PBEsol gives Hf2N (space group P42/mnm) a volume of 15.1 Å³ per atom.
PBEsol gives Sn2ZrHfO8 (space group #4) ((2,2) superlattice) an energy of formation of -2.60 eV per atom.
GW (G₀W₀@PBE) gives Ga2PAs (space group #8) a theoretical band gap of 1.69 eV. In experiments on Ga2PAs (alloy, F-43m), the band gap is 2.0 eV (300 K).
PBEsol gives Ga3In3P5As (space group #8) ((2,2) superlattice) a mean distance from In to its 4 nearest neighbours of 2.518 Å and a mean distance from Ga to its 4 nearest neighbours of 2.418 Å.
r2SCAN gives MgGeAsP (space group #24) ((1,1) superlattice) an energy of formation of -0.38 eV per atom.
PBE+D3(BJ) predicts that a 2D form of bismuth telluride has an energy of formation of -0.13 eV per atom.
r2SCAN predicts that a sheet of MoTe2 (two layers, turned 180°, Te over a hollow) has an electron affinity of 3.82 eV.
PBE predicts that VSiC2 (space group P63mc) has an energy of formation of 0.07 eV per atom.